Simulation summary

[Boltzmann equation in PET-MAD, on a structure that the potential relaxed and DFT didn't] ZnGaON (P3m1), temperature: 300, grain: 20: share of the lattice thermal conductivity that is tunnelling between modes at 300 K by the Boltzmann equation in a learned potential = 0.00 %, share of the heat-carrying phonons' scattering that is by four-phonon collisions at 300 K by the Boltzmann equation in a learned potential = 8.0 %, free path beyond which half of the heat is carried at 300 K by the Boltzmann equation in a learned potential = 360.7 nm, lattice thermal conductivity along a at 300 K by the Boltzmann equation in a learned potential = 76.70 W/(m K), lattice thermal conductivity along b at 300 K by the Boltzmann equation in a learned potential = 76.70 W/(m K), lattice thermal conductivity along c at 300 K by the Boltzmann equation in a learned potential = 65.16 W/(m K)
[Boltzmann equation in PET-MAD, on a structure that the potential relaxed and DFT didn't] TiPtGe (F-43m), temperature: 300: share of the lattice thermal conductivity that is tunnelling between modes at 300 K by the Boltzmann equation in a learned potential = 0.59 %, share of the heat-carrying phonons' scattering that is by four-phonon collisions at 300 K by the Boltzmann equation in a learned potential = 4.5 %, free path beyond which half of the heat is carried at 300 K by the Boltzmann equation in a learned potential = 272.7 nm, lattice thermal conductivity along a at 300 K by the Boltzmann equation in a learned potential = 26.83 W/(m K), lattice thermal conductivity along b at 300 K by the Boltzmann equation in a learned potential = 26.83 W/(m K), lattice thermal conductivity along c at 300 K by the Boltzmann equation in a learned potential = 26.83 W/(m K)
[Boltzmann equation in PET-MAD, on a structure that the potential relaxed and DFT didn't] RbBeAlAsP (Imm2), temperature: 300: share of the lattice thermal conductivity that is tunnelling between modes at 300 K by the Boltzmann equation in a learned potential = 2.31 %, share of the heat-carrying phonons' scattering that is by four-phonon collisions at 300 K by the Boltzmann equation in a learned potential = 14.6 %, free path beyond which half of the heat is carried at 300 K by the Boltzmann equation in a learned potential = 14.4 nm, lattice thermal conductivity along a at 300 K by the Boltzmann equation in a learned potential = 4.09 W/(m K), lattice thermal conductivity along b at 300 K by the Boltzmann equation in a learned potential = 4.75 W/(m K), lattice thermal conductivity along c at 300 K by the Boltzmann equation in a learned potential = 1.52 W/(m K)
[Boltzmann equation in PET-MAD, on a structure that the potential relaxed and DFT didn't] rhombohedral perovskite LaAlO3, temperature: 300: share of the lattice thermal conductivity that is tunnelling between modes at 300 K by the Boltzmann equation in a learned potential = 6.86 %, share of the heat-carrying phonons' scattering that is by four-phonon collisions at 300 K by the Boltzmann equation in a learned potential = 6.3 %, free path beyond which half of the heat is carried at 300 K by the Boltzmann equation in a learned potential = 5.2 nm, lattice thermal conductivity along a at 300 K by the Boltzmann equation in a learned potential = 11.27 W/(m K), lattice thermal conductivity along b at 300 K by the Boltzmann equation in a learned potential = 11.27 W/(m K), lattice thermal conductivity along c at 300 K by the Boltzmann equation in a learned potential = 12.98 W/(m K); vs experiment: thermal conductivity = 11.5 W/(m K) (295 K, dc heated bar)
[Boltzmann equation in PET-MAD, on a structure that the potential relaxed and DFT didn't] Na2CdZnP2 (Pmma), temperature: 300: share of the lattice thermal conductivity that is tunnelling between modes at 300 K by the Boltzmann equation in a learned potential = 23.32 %, share of the heat-carrying phonons' scattering that is by four-phonon collisions at 300 K by the Boltzmann equation in a learned potential = 24.1 %, free path beyond which half of the heat is carried at 300 K by the Boltzmann equation in a learned potential = 3.2 nm, lattice thermal conductivity along a at 300 K by the Boltzmann equation in a learned potential = 0.54 W/(m K), lattice thermal conductivity along b at 300 K by the Boltzmann equation in a learned potential = 1.33 W/(m K), lattice thermal conductivity along c at 300 K by the Boltzmann equation in a learned potential = 1.15 W/(m K)
[Boltzmann equation in PET-MAD, on a structure that the potential relaxed and DFT didn't] Mg3Zn5O8 (Pmn21), temperature: 300: share of the lattice thermal conductivity that is tunnelling between modes at 300 K by the Boltzmann equation in a learned potential = 2.19 %, share of the heat-carrying phonons' scattering that is by four-phonon collisions at 300 K by the Boltzmann equation in a learned potential = 8.3 %, free path beyond which half of the heat is carried at 300 K by the Boltzmann equation in a learned potential = 60.9 nm, lattice thermal conductivity along a at 300 K by the Boltzmann equation in a learned potential = 30.20 W/(m K), lattice thermal conductivity along b at 300 K by the Boltzmann equation in a learned potential = 12.59 W/(m K), lattice thermal conductivity along c at 300 K by the Boltzmann equation in a learned potential = 27.64 W/(m K)
[Boltzmann equation in PET-MAD, on a structure that the potential relaxed and DFT didn't] Na6ZnO4 (P63mc), temperature: 300: share of the lattice thermal conductivity that is tunnelling between modes at 300 K by the Boltzmann equation in a learned potential = 25.00 %, share of the heat-carrying phonons' scattering that is by four-phonon collisions at 300 K by the Boltzmann equation in a learned potential = 11.0 %, free path beyond which half of the heat is carried at 300 K by the Boltzmann equation in a learned potential = 17.8 nm, lattice thermal conductivity along a at 300 K by the Boltzmann equation in a learned potential = 2.44 W/(m K), lattice thermal conductivity along b at 300 K by the Boltzmann equation in a learned potential = 2.44 W/(m K), lattice thermal conductivity along c at 300 K by the Boltzmann equation in a learned potential = 2.82 W/(m K)
[Boltzmann equation in PET-MAD, on a structure that the potential relaxed and DFT didn't] YN (P63/mmc), temperature: 300: share of the lattice thermal conductivity that is tunnelling between modes at 300 K by the Boltzmann equation in a learned potential = 3.55 %, share of the heat-carrying phonons' scattering that is by four-phonon collisions at 300 K by the Boltzmann equation in a learned potential = 6.5 %, free path beyond which half of the heat is carried at 300 K by the Boltzmann equation in a learned potential = 7.5 nm, lattice thermal conductivity along a at 300 K by the Boltzmann equation in a learned potential = 8.62 W/(m K), lattice thermal conductivity along b at 300 K by the Boltzmann equation in a learned potential = 8.62 W/(m K), lattice thermal conductivity along c at 300 K by the Boltzmann equation in a learned potential = 11.87 W/(m K)
[Boltzmann equation in PET-OMat, on a structure that the potential relaxed and DFT didn't] K2NaNi3O6 (P-1), temperature: 300: share of the lattice thermal conductivity that is tunnelling between modes at 300 K by the Boltzmann equation in a learned potential = 41.00 %, share of the heat-carrying phonons' scattering that is by four-phonon collisions at 300 K by the Boltzmann equation in a learned potential = 13.0 %, free path beyond which half of the heat is carried at 300 K by the Boltzmann equation in a learned potential = 7.3 nm, lattice thermal conductivity along a at 300 K by the Boltzmann equation in a learned potential = 3.16 W/(m K), lattice thermal conductivity along b at 300 K by the Boltzmann equation in a learned potential = 1.00 W/(m K), lattice thermal conductivity along c at 300 K by the Boltzmann equation in a learned potential = 3.00 W/(m K)
[Boltzmann equation in PET-MAD, on a structure that the potential relaxed and DFT didn't] GaSbO4 (Cmmm), temperature: 300: share of the lattice thermal conductivity that is tunnelling between modes at 300 K by the Boltzmann equation in a learned potential = 0.73 %, share of the heat-carrying phonons' scattering that is by four-phonon collisions at 300 K by the Boltzmann equation in a learned potential = 4.6 %, free path beyond which half of the heat is carried at 300 K by the Boltzmann equation in a learned potential = 53.8 nm, lattice thermal conductivity along a at 300 K by the Boltzmann equation in a learned potential = 17.96 W/(m K), lattice thermal conductivity along b at 300 K by the Boltzmann equation in a learned potential = 31.05 W/(m K), lattice thermal conductivity along c at 300 K by the Boltzmann equation in a learned potential = 42.31 W/(m K)
[Boltzmann equation in PET-OMat, on a structure that the potential relaxed and DFT didn't] TlPb2Ni2V3O12 (I41/acd), temperature: 300: share of the lattice thermal conductivity that is tunnelling between modes at 300 K by the Boltzmann equation in a learned potential = 52.00 %, share of the heat-carrying phonons' scattering that is by four-phonon collisions at 300 K by the Boltzmann equation in a learned potential = 12.0 %, free path beyond which half of the heat is carried at 300 K by the Boltzmann equation in a learned potential = 6.9 nm, lattice thermal conductivity along a at 300 K by the Boltzmann equation in a learned potential = 1.02 W/(m K), lattice thermal conductivity along b at 300 K by the Boltzmann equation in a learned potential = 1.02 W/(m K), lattice thermal conductivity along c at 300 K by the Boltzmann equation in a learned potential = 0.74 W/(m K)
[Boltzmann equation in PET-OMAD, on a structure that the potential relaxed and DFT didn't] Be2GaGeON3 (Pmn21), temperature: 300, grain: 20: share of the lattice thermal conductivity that is tunnelling between modes at 300 K by the Boltzmann equation in a learned potential = 2.53 %, share of the heat-carrying phonons' scattering that is by four-phonon collisions at 300 K by the Boltzmann equation in a learned potential = 4.2 %, free path beyond which half of the heat is carried at 300 K by the Boltzmann equation in a learned potential = 50.3 nm, lattice thermal conductivity along a at 300 K by the Boltzmann equation in a learned potential = 9.58 W/(m K), lattice thermal conductivity along b at 300 K by the Boltzmann equation in a learned potential = 11.06 W/(m K), lattice thermal conductivity along c at 300 K by the Boltzmann equation in a learned potential = 14.47 W/(m K)